Calculated properties

Task: estimate the WC result for monoclinic Mo1 Ni1 (#10) (in the unit cell of NiFe).
Answer: density of states within about 0.2 eV of the Fermi level 0.696 states/eV per atom

Q: What does LAK give for orthorhombic Fe1 Mn2 Pd3 (#65)?
A: The density of states within about 0.2 eV of the Fermi level is 0.471 states/eV per atom, the spin polarisation near the Fermi level is -47.21 % and the largest spin moment on one atom is 3.950 μB.

Task: estimate the PBEsol result for rhombohedral Ni1 Pt1 Si4 (#166) (pressurized to 2.5 GPa).
Answer: density of states within about 0.2 eV of the Fermi level 0.320 states/eV per atom

Task: estimate the PBE result for B2 FeTi (remark: doubtful).
Answer: density of states within about 0.2 eV of the Fermi level 0.279 states/eV per atom

Q: What does PBEsol give for cubic C1 N3 V4 (#221) (pressurized to 7.5 GPa)?
A: The density of states within about 0.2 eV of the Fermi level is 0.691 states/eV per atom, the shear modulus (Hill average) is 211.1 GPa, the Young's modulus (Hill average) is 532.9 GPa, the elastic constant C11 is 783.3 GPa, the elastic constant C12 is 168.9 GPa and the elastic constant C44 is 163.6 GPa.

Q: What does revPBE give for ZrTiSe4 (I-4m2) (+4.5% biaxial strain in the (001) plane) (remark: doubtful)?
A: The density of states within about 0.2 eV of the Fermi level is 0.172 states/eV per atom.

Task: estimate the PBEsol result for Mn3CoPdNi (P4mm).
Answer: density of states within about 0.2 eV of the Fermi level 0.528 states/eV per atom, spin polarisation near the Fermi level 11.23 % and largest spin moment on one atom 3.679 μB

Q: What does LDA give for Pb2PdHgO4 (P4/mmm) (on the lattice of Ba2PdHgO4) (remark: doubtful)?
A: The density of states within about 0.2 eV of the Fermi level is 0.208 states/eV per atom.

Task: estimate the r²SCAN result for cubic Al2 Fe1 La1 O6 (#225) (remark: not the ground state; doubtful).
Answer: density of states within about 0.2 eV of the Fermi level 0.140 states/eV per atom and spin polarisation near the Fermi level -96.61 %

Task: estimate the PBE result for hexagonal Al1 Fe3 (#194) (pressurized to 12 GPa).
Answer: density of states within about 0.2 eV of the Fermi level 0.814 states/eV per atom, spin polarisation near the Fermi level 1.76 %, largest spin moment on one atom 2.104 μB and enthalpy relative to the Fm-3m structure 37.23 meV/atom
As measured, Al1 Fe3 (bcc, CsCl superlattice) at ambient pressure has an ordered moment of 1.46 μB (for Fe, Fe I site).

Q: What does TPSS give for fcc Ag (pressurized to 2 GPa)?
A: The density of states within about 0.2 eV of the Fermi level is 0.262 states/eV per atom and the mean Fermi velocity is 14.26 10⁵ m/s.

Task: estimate the LAK result for cubic Ba1 Bi1 Fe1 O6 Pb1 (#216) (remark: doubtful).
Answer: density of states within about 0.2 eV of the Fermi level 0.134 states/eV per atom and spin polarisation near the Fermi level 37.77 %

Task: estimate the LDA result for tetragonal Cd1 H4 Pb1 (#123) (pressurized to 2 GPa).
Answer: density of states within about 0.2 eV of the Fermi level 0.140 states/eV per atom

Task: estimate the LDA result for trigonal Cd3 Se1 Te2 (#164).
Answer: density of states within about 0.2 eV of the Fermi level 0.364 states/eV per atom

Task: estimate the r²SCAN result for monoclinic Ag3 Sn2 Zn3 (#6).
Answer: density of states within about 0.2 eV of the Fermi level 0.282 states/eV per atom

Task: estimate the r²SCAN result for Mo2CSi (R-3m).
Answer: density of states within about 0.2 eV of the Fermi level 0.695 states/eV per atom and mean Fermi velocity 4.197 10⁵ m/s

Q: What does PBE give for monoclinic Pb3 Si3 Sn2 (#6) (pressurized to 1.5 GPa)?
A: The density of states within about 0.2 eV of the Fermi level is 0.395 states/eV per atom.

Task: estimate the PBE result for trigonal ordered Sn₀.₂₅Si₀.₇₅ (#156) (in the unit cell of GeSi₃).
Answer: density of states within about 0.2 eV of the Fermi level 0.098 states/eV per atom

Task: estimate the LDA result for δ′-NbN.
Answer: density of states within about 0.2 eV of the Fermi level 0.307 states/eV per atom and mean Fermi velocity 4.244 10⁵ m/s

Task: estimate the PBE+SOC result for a 2D form of Ga1 Li1 Te2 (in the unit cell of InGaTe₂).
Answer: density of states within about 0.2 eV of the Fermi level 0.911 states/eV per atom

Task: estimate the RPBE result for LiRuGa2 (Fm-3m).
Answer: density of states within about 0.2 eV of the Fermi level 0.426 states/eV per atom and mean Fermi velocity 6.989 10⁵ m/s

Q: What does LDA give for cubic Hg1 Pd2 Sc1 (#225) (in the unit cell of Pd₂AuHg)?
A: The density of states within about 0.2 eV of the Fermi level is 0.595 states/eV per atom, the elastic constant C11 is 162.1 GPa, the elastic constant C12 is 191.1 GPa and the elastic constant C44 is 78.09 GPa.

Q: What does PBEsol give for VAu4 (I4/m) (+2.4% biaxial strain in the (110) plane, other dimensions held)?
A: The density of states within about 0.2 eV of the Fermi level is 1.050 states/eV per atom, the spin polarisation near the Fermi level is 66.98 % and the largest spin moment on one atom is 2.022 μB.
Experimentally, unstrained VAu4 (I4/m) has an ordered moment of 1 μB (for V, pulsed-field magnetization).

Q: What does PBEsol give for tetragonal C2 Co6 Ge1 Zn1 (#123) (biaxially strained by +0.8% in the (001) plane) (remark: doubtful)?
A: The density of states within about 0.2 eV of the Fermi level is 0.601 states/eV per atom.